Computed values

Task: estimate the MACE-MPA-0 (machine-learned potential) result for BiGaO2Te (space group No. 107) (remark: without LO-TO splitting).
Answer: top optical phonon 528 cm⁻¹

Q: What does PET-OMat-S (machine-learned potential) give for NiIr2HfSi4 (space group No. 6) (remark: without LO-TO splitting)?
A: The top optical phonon is 390 cm⁻¹.

Q: What does MACE-MPA-0 (machine-learned potential) give for NiCdO2 (space group No. 227) (remark: without LO-TO splitting)?
A: The top optical phonon is 497 cm⁻¹.

Task: estimate the PBE result for ScGaZnO4 (space group R3m) (on the lattice of InGaZnO4) (remark: without LO-TO splitting).
Answer: top optical phonon 592 cm⁻¹

Q: What does PET-MAD-S 1.6+D3(BJ) (machine-learned potential) give for Ga2TeSe (space group No. 186) (under biaxial strain of +3% in the (0001) plane, other dimensions fixed) (remark: without LO-TO splitting)?
A: The top optical phonon is 286 cm⁻¹.

Q: What does PET-MAD-S 1.6 (machine-learned potential) give for GaSc2YN4 (space group No. 160) (remark: without LO-TO splitting)?
A: The top optical phonon is 672 cm⁻¹.

Task: estimate the r2SCAN result for In3NAs2 (space group No. 119) (remark: without LO-TO splitting).
Answer: top optical phonon 391 cm⁻¹

Task: estimate the MACE-MPA-0 (machine-learned potential) result for a sheet of HfSSe (uniaxially strained by +3.2% along a shortest lattice vector) (remark: without LO-TO splitting).
Answer: top optical phonon 283 cm⁻¹

Q: What does PBEsol give for sinoite (Si2N2O) (+1.2% biaxial strain parallel to (010)) (remark: without LO-TO splitting)?
A: The top optical phonon is 1039 cm⁻¹.

Q: What does MACE-MPA-0 (machine-learned potential) give for HgSTe4 (space group No. 59) (remark: without LO-TO splitting)?
A: The top optical phonon is 205 cm⁻¹.

Task: estimate the SCAN result for InP (+2% biaxial strain parallel to (001)) (remark: without LO-TO splitting).
Answer: top optical phonon 286 cm⁻¹
As measured, unstrained InP (zinc blende, F-43m) has a highest zone-centre phonon of 305 cm⁻¹ (single crystal, 300 K, Raman scattering).

Task: estimate the vdW-DF-cx result for 1T-TiSe2 (space group P-3m1) (+1% biaxial strain in the (0001) plane, other dimensions held) (remark: without LO-TO splitting).
Answer: top optical phonon 286 cm⁻¹